r²SCAN predicts that X2-yttrium monosilicate in #15 ((001)-plane biaxial strain: -2%) has a volume of 13.0 Å³/atom. When unstrained Y2SiO5 (C2/c) is measured, the volume is 13.83 Å³/atom (diffraction). MACE-MPA-0 (machine-learned potential) predicts that InPt6Ni in #123 has a volume of 15.6 Å³/atom. HSE06 gives BiSnAu2In in #12 a volume of 25.2 Å³/atom. MACE-MPA-0 (machine-learned potential) predicts that Cu6CoNi in P-6m2 has a volume of 11.7 Å³/atom. HSE06+D3 gives Bi4PbSrO8 in #8 a volume of 18.5 Å³/atom. r2SCAN+D3(BJ) gives Te2Se in P63mc (+3% uniaxial strain along [0001]) a volume of 31.0 Å³/atom. MACE-MPA-0 (machine-learned potential) gives AlZr2La in #63 a volume of 25.8 Å³/atom. PET-OMat-S (machine-learned potential) predicts that Pt6InSb in P4/mmm has a volume of 16.8 Å³/atom. SCAN+rVV10 predicts that L10 titanium monoaluminide (+0.5% uniaxial deformation along [001]) has a volume of 16.0 Å³/atom. PBEsol gives ScBN2 in C2/m (-2% uniaxial strain along [100]) a volume of 9.0 Å³/atom. PET-OMAD-S+D3(BJ) (machine-learned potential) gives magnesium metagermanate in #146 a volume of 9.4 Å³/atom. Experimentally, MgGeO3 (C2/c) has a volume of 10.88 Å³/atom (293 K, diffraction). PBEsol predicts that pyrite-type GeN2 ((001)-plane biaxial strain: -0.5%) has a volume of 8.5 Å³/atom. SevenNet-l3i5+D3(BJ) (machine-learned potential) gives ordered TlAlSe1.5Te0.5 in #6 a volume of 28.8 Å³/atom. PET-MAD-S 1.6+D3(BJ) (machine-learned potential) predicts that ordered CaHf0.5Ti0.5O3 in #87 (at p = 3 GPa) has a volume of 11.7 Å³/atom. SevenNet-l3i5 (machine-learned potential) predicts that ordered PbMgS0.5Se1.5 in #99 (at p = 1.5 GPa) has a volume of 24.5 Å³/atom. PET-MAD-S 1.6 (machine-learned potential) gives ordered Ag2SiTe0.5Se2.5 in #8 a volume of 25.6 Å³/atom.